Computed values

Nb12WO33 [C2], -0.5% biaxial strain in the (100) plane
functional: DFT-LDA
theoretical smallest direct gap: 2.123 eV

AgInTeSe [C2, No. 5]
functional: optPBE-vdW
remark: doubtful: the gap is so narrow that the bands may be crossed or inverted
theoretical band gap: 0.1 eV

Co₄PtAl₃ [P4mm, No. 99]
functional: HSE
theoretical band gap: 0.0 eV

Cu₂CoSn [F4̄3m, No. 216]
functional: BEEF-vdW
density of states within about 0.2 eV of the Fermi level: 0.727 states/eV per atom
mean Fermi velocity: 4.513 10⁵ m/s

γ-manganese sulfide [P6₃mc, No. 186], parallel spin configuration
functional: BLYP
volume: 24 Å³ per atom
observed: MnS (F-43m): volume = 21.95 Å³/atom (diffraction)

Ag₂ZnGeS₄ [I4̄2m, No. 121]
functional: DFT-LDA
remark: doubtful: it includes the strain energy of another functional's geometry
energy of formation: -0.4 eV per atom
observed: Ag2ZnGeS4 (phase not stated): formation enthalpy = -448.9 kJ/mol (298.15 K, from equilibrium with GeS, Ge and ZnS, extrapolated from about 500 K, EMF of galvanic cells)

C₁₆H₂₀Te₂ [P1̄, No. 2]
functional: HSE06+D3(BJ)
volume: 10 Å³ per atom

V₆AlGa [Amm2, No. 38]
functional: r²SCAN
energy of formation: -0.2 eV per atom

LiInGeS4 [I-4]
functional: GGA-PBEsol
static permittivity: 8

ZrHfN₂ [P3m1, No. 156]
functional: WC
remark: doubtful: it includes the strain energy of another functional's geometry
energy of formation: -1.9 eV per atom

C₈H₈Br₄ [P2₁/c, No. 14], ε_biax = +2.25% in the (001) plane, all other strains zero
functional: HSE06+D3
mean electron mass: 2.66 electron masses

Si₂H₂Cl₄ [P2₁/c, No. 14]
functional: rev-vdW-DF2
mean electron mass: 1.61 electron masses

Ca₂AlGaN₂ [Ima2, No. 46]
functional: r²SCAN
density: 3.547 g/cm³
mean distance to the nearest neighbour: 2.027 Å
lattice constant a: 7.104 Å
lattice constant b: 7.119 Å
lattice constant c: 15.17 Å

Ni₇Ge₄ [Imm2, No. 44]
functional: r²SCAN
density of states within about 0.4 eV of the Fermi level: 0.500 states/eV per atom

Au3Cu [Pm-3m], -2% biaxial strain in the (111) plane
functional: GGA-PBEsol
mean in-plane stress, positive in tension: -4.996 GPa

orthorhombic TiNiSi [Pnma, No. 62], [010], [001] shear strain component = +2.4%
functional: PET-OMat-S (machine-learned potential)
energy relative to the unstrained cell: 2.578 meV/atom
shear stress: 2.631 GPa

Ga₂Mg₅Bi [I4/mmm, No. 139], +0.8% isotropic strain within the (001) plane
functional: PET-OMAD-S (machine-learned potential)
energy relative to the unstrained cell: 0.431 meV/atom
mean in-plane stress, positive in tension: 0.395 GPa

HfZr7 [Immm], +1.2% biaxial strain in the (100) plane
functional: r²SCAN
longest distance from Zr to its first shell of neighbours: 3.381 Å
strain normal to the (100) plane: -0.549 %

NpCu4Al8 [I4/mmm], +4.5% biaxial strain in the (001) plane
functional: GGA-PBEsol
lattice constant a: 9.132 Å
lattice constant c: 4.927 Å
density: 5.716 g/cm³
mean distance to the nearest neighbour: 2.647 Å
shortest distance from Np to its first shell of neighbours: 3.157 Å
longest distance from Np to its first shell of neighbours: 3.456 Å

MgZn₂SeTe₂ [Immm, No. 71]
functional: r²SCAN
density of states within about 0.2 eV of the Fermi level: 0.233 states/eV per atom

PtPd₂Ni₆ [C2/m, No. 12]
functional: r²SCAN
density of states within about 0.2 eV of the Fermi level: 1.175 states/eV per atom
spin polarisation near the Fermi level: -76.82 %
largest spin moment on one atom: 0.914 μB

BaRu₃Cu₂ [P6/mmm, No. 191]
functional: GGA-PBEsol
remark: without LO-TO splitting
top optical phonon: 258 cm⁻¹

Pb₂S₃ [P2₁/c, No. 14]
functional: r²SCAN
volume: 26 Å³ per atom

Cs₂KCoC₆N₆ [Fm3̄m, No. 225]
functional: WC
remark: doubtful
hole mass (harmonic mean over directions): 7.377 m_e